Computed values

SrCa2YNi8 [R3m]; r²SCAN; formation enthalpy -0.12 eV per atom
pyrochroite MnO2H2; r²SCAN+rVV10; formation enthalpy -1.42 eV per atom [observed: formation enthalpy -693.5 kJ/mol (298 K)]
LaWN3 (lanthanum tungsten nitride) [Ima2, No. 46]; r²SCAN; formation enthalpy -1.22 eV per atom
Rb2ThB6O12 [R-3]; r²SCAN+rVV10; formation enthalpy -2.81 eV per atom
Ta2RuPdSn2 [P-4m2]; r²SCAN; formation enthalpy -0.30 eV per atom
Mg2V2O7 [C2/m]; r²SCAN; formation enthalpy -2.77 eV per atom [observed: Mg2V2O7 (phase not stated): formation enthalpy -2836 kJ/mol, or -2.672 eV/atom (298 K)]
orthorhombic WP; r²SCAN; formation enthalpy -0.39 eV per atom
Hf4Ir2Ga16H (hafnium iridium gallium hydride) [I4mm, No. 107], nonmagnetic calculation; r²SCAN; formation enthalpy -0.36 eV per atom
PbFCl-type EuOCl [P4/nmm, No. 129]; r²SCAN; formation enthalpy -2.89 eV per atom [observed: formation enthalpy -903.4 kJ/mol (solution calorimetry in 1.000 N HCl)]
NiZrS2 (nickel zirconium sulfide) [P3m1, No. 156]; HSE06; formation enthalpy -1.38 eV per atom
Y5Pd2Tl intermetallic [P4/mmm, No. 123]; r²SCAN; formation enthalpy -0.55 eV per atom
Ta5Ni6Sn6 [Cm]; r²SCAN; formation enthalpy -0.23 eV per atom